DFT results

crystal, symmetry, system, functional, remark, volume per atom [A^3/atom], measured
palladium diselenide, No. 205, P = 15 GPa, r2SCAN meta-GGA, -, 18, PdSe2 (Pbca) at ambient pressure: volume 21.20 Å³/atom (diffraction)
Co2Si3, P-4c2, -, MACE-MPA-0 (machine-learned potential), -, 12, -
Pd2AgCu3, No. 70, -, EAM (force field), -, 14, -
ZrMnGe, No. 139, +1.5% axial strain in the [001] direction, GGA-PBEsol, -, 16, -
Ag13In3, No. 38, +1% axial strain in the [100] direction, MACE-MPA-0 (machine-learned potential), -, 19, -
Au3TaSe4, No. 215, -, r2SCAN meta-GGA, -, 28, -
CrVZrN3, No. 156, (0001)-plane biaxial strain: -0.75%, PET-OMat-S (machine-learned potential), -, 10, -
Ba2Sc2O5, No. 55, P = 6 GPa, r2SCAN meta-GGA, -, 15, -
VCuCd2, No. 123, -, r2SCAN meta-GGA, not the ground state; doubtful, 17, -
Ti7C2N5, C2/m, at 12 GPa, r2SCAN meta-GGA, -, 9, -
Mg2OS, No. 122, -, PET-MAD-S 1.6 (machine-learned potential), -, 16, -
Sc2Mn4SiGeC2, No. 38, -, r2SCAN meta-GGA, -, 13, -